{"formula": "Pt2AuSn4", "sg": "R-3m, #166", "case": "+3% equibiaxial strain in (0001)", "xc": "r2SCAN", "lattice constant a [Å]": 4.533, "lattice constant c [Å]": 27.17, "density [g/cm³]": 10.94, "mean distance to the nearest neighbour [Å]": 2.786, "shortest distance from Sn to its first shell of neighbours [Å]": 2.739, "longest distance from Sn to its first shell of neighbours [Å]": 3.003}
{"formula": "RbRuS2", "sg": "C2/c, #15", "case": "pressurized to 1.5 GPa", "xc": "r2SCAN", "lattice constant a [Å]": 7.026, "lattice constant b [Å]": 11.23, "lattice constant c [Å]": 5.448, "density [g/cm³]": 4.207, "mean distance to the nearest neighbour [Å]": 2.513, "shortest distance from Rb to its first shell of neighbours [Å]": 3.333}
{"formula": "NiSe5SF2", "sg": "P1", "xc": "r²SCAN+rVV10", "remark": "doubtful: two programs disagree under rev-vdW-DF2", "lattice constant a [Å]": 4.188}
{"formula": "Ga4AlSb5", "sg": "Cm, #8", "xc": "r2SCAN", "lattice constant a [Å]": 7.531, "lattice constant b [Å]": 4.348, "lattice constant c [Å]": 17.89, "density [g/cm³]": 5.237, "mean distance to the nearest neighbour [Å]": 2.658, "β of the conventional cell [°]": 98.06}
{"formula": "HfZrTiSe6", "sg": "Cm", "xc": "HSE06+D3", "lattice constant a [Å]": 19.13, "lattice constant b [Å]": 3.692, "lattice constant c [Å]": 6.248, "density [g/cm³]": 5.957, "mean distance to the nearest neighbour [Å]": 2.603, "β of the conventional cell [°]": 90.00}
{"formula": "B3P2As", "sg": "Pmm2, #25", "case": "pressurized to 16 GPa", "xc": "PBEsol", "lattice constant a [Å]": 3.165, "lattice constant b [Å]": 9.497, "lattice constant c [Å]": 4.477, "density [g/cm³]": 4.178, "mean distance to the nearest neighbour [Å]": 1.919, "shortest distance from B to its first shell of neighbours [Å]": 1.896}
{"formula": "MgCdZn5O7", "sg": "R3m, #160", "xc": "PBEsol", "lattice constant a [Å]": 3.260, "lattice constant c [Å]": 56.62, "density [g/cm³]": 5.502, "mean distance to the nearest neighbour [Å]": 1.979}
{"formula": "Gd2CN2O2", "sg": "P-3m1, #164", "case": "-0.8% equibiaxial strain in (0001)", "xc": "PBEsol", "lattice constant a [Å]": 3.724, "lattice constant c [Å]": 8.219, "density [g/cm³]": 6.500, "mean distance to the nearest neighbour [Å]": 1.810, "shortest distance from Gd to its first shell of neighbours [Å]": 2.242, "longest distance from Gd to its first shell of neighbours [Å]": 2.567, "expt.": "unstrained Gd2CN2O2 (P-3m1): a = 3.781 Å (powder X-ray diffraction)"}
{"formula": "Fe3Co4Pd", "sg": "Pm, #6", "xc": "PBEsol", "lattice constant a [Å]": 5.672, "lattice constant b [Å]": 2.775, "lattice constant c [Å]": 5.788, "density [g/cm³]": 9.291, "mean distance to the nearest neighbour [Å]": 2.404, "β of the conventional cell [°]": 90.30}
{"formula": "TeAsI", "sg": "C2/m, #12", "xc": "HSE06+D3", "lattice constant a [Å]": 14.08, "lattice constant b [Å]": 4.037, "lattice constant c [Å]": 9.139, "density [g/cm³]": 5.690, "mean distance to the nearest neighbour [Å]": 2.767, "β of the conventional cell [°]": 132.3}
{"formula": "YSiGe", "sg": "P6/mmm, #191", "xc": "r2SCAN", "lattice constant a [Å]": 4.237, "lattice constant c [Å]": 23.67, "density [g/cm³]": 5.135, "mean distance to the nearest neighbour [Å]": 2.672}
{"formula": "HgZn2S2Se", "sg": "R3m, #160", "xc": "HSE06", "lattice constant a [Å]": 3.986, "lattice constant c [Å]": 29.96, "density [g/cm³]": 5.734, "mean distance to the nearest neighbour [Å]": 2.417}
{"formula": "Ir2NiCu2Al5", "sg": "Cm, #8", "case": "+3% equibiaxial strain in (010)", "xc": "r2SCAN", "lattice constant a [Å]": 12.32, "lattice constant b [Å]": 4.086, "lattice constant c [Å]": 7.086, "density [g/cm³]": 7.855, "mean distance to the nearest neighbour [Å]": 2.488, "shortest distance from Cu to its first shell of neighbours [Å]": 2.525}
{"formula": "BeHg3Te3S", "sg": "R3m, #160", "xc": "r2SCAN", "lattice constant a [Å]": 8.755, "lattice constant c [Å]": 10.63, "density [g/cm³]": 7.240, "mean distance to the nearest neighbour [Å]": 2.466}
{"formula": "Ca5Pt4", "sg": "C2/m, #12", "xc": "r2SCAN", "lattice constant a [Å]": 10.60, "lattice constant b [Å]": 4.317, "lattice constant c [Å]": 10.21, "density [g/cm³]": 7.539, "mean distance to the nearest neighbour [Å]": 2.828, "β of the conventional cell [°]": 112.3}
{"formula": "Ba3WO6", "sg": "Fm-3m, #225", "case": "pressurized to 5 GPa", "xc": "HSE06", "lattice constant a [Å]": 8.713, "density [g/cm³]": 6.948, "mean distance to the nearest neighbour [Å]": 2.197, "shortest distance from W to its first shell of neighbours [Å]": 1.904, "longest distance from W to its first shell of neighbours [Å]": 1.904, "change in volume [%]": -4.165}
{"formula": "Ag2AlGaSSe3", "sg": "P1, #1", "xc": "r2SCAN", "lattice constant a [Å]": 5.880, "lattice constant b [Å]": 5.995, "lattice constant c [Å]": 6.820, "density [g/cm³]": 5.081, "mean distance to the nearest neighbour [Å]": 2.386}
{"formula": "TiO2", "sg": "Pnma, #62", "xc": "PBEsol", "lattice constant a [Å]": 5.889, "lattice constant b [Å]": 3.719, "lattice constant c [Å]": 9.021, "density [g/cm³]": 2.685, "mean distance to the nearest neighbour [Å]": 1.824, "expt.": "TiO2 (rutile, P42/mnm): density = 4245 kg/m³, or 4.245 g/cm³ (calculated from lattice parameters)"}
{"formula": "V4CoNi3Si4", "sg": "Pmm2, #25", "xc": "r2SCAN", "lattice constant a [Å]": 3.804, "lattice constant b [Å]": 3.809, "lattice constant c [Å]": 11.08, "density [g/cm³]": 5.702, "mean distance to the nearest neighbour [Å]": 2.311, "shortest distance from V to its first shell of neighbours [Å]": 2.289}
{"formula": "Mn5B6", "sg": "Cmmm", "case": "spins ferromagnetic", "xc": "r2SCAN", "lattice constant a [Å]": 2.943, "lattice constant b [Å]": 20.53, "lattice constant c [Å]": 2.989, "density [g/cm³]": 6.242, "mean distance to the nearest neighbour [Å]": 1.953}
{"formula": "Co9ZnGa2", "sg": "P4/mmm, #123", "case": "-1.5% equibiaxial strain in (001)", "xc": "PBEsol", "lattice constant a [Å]": 3.482, "lattice constant c [Å]": 10.84, "density [g/cm³]": 9.290, "mean distance to the nearest neighbour [Å]": 2.462, "shortest distance from Ga to its first shell of neighbours [Å]": 2.462, "longest distance from Ga to its first shell of neighbours [Å]": 2.518}
{"formula": "Y2WMoSi2C", "sg": "Cm, #8", "xc": "r2SCAN", "lattice constant a [Å]": 11.07, "lattice constant b [Å]": 3.832, "lattice constant c [Å]": 7.130, "density [g/cm³]": 7.094, "mean distance to the nearest neighbour [Å]": 2.305, "β of the conventional cell [°]": 125.6}
{"formula": "LiCoCl3", "sg": "Cmc21, #36", "case": "nonmagnetic calculation", "xc": "r²SCAN+D3(BJ)", "lattice constant a [Å]": 3.565, "lattice constant b [Å]": 18.84, "lattice constant c [Å]": 5.947, "density [g/cm³]": 2.865, "mean distance to the nearest neighbour [Å]": 2.213}
{"formula": "Pb3Cd3SSe5", "sg": "P3m1", "xc": "r2SCAN", "lattice constant a [Å]": 4.376, "lattice constant c [Å]": 23.88, "density [g/cm³]": 5.810, "mean distance to the nearest neighbour [Å]": 2.745}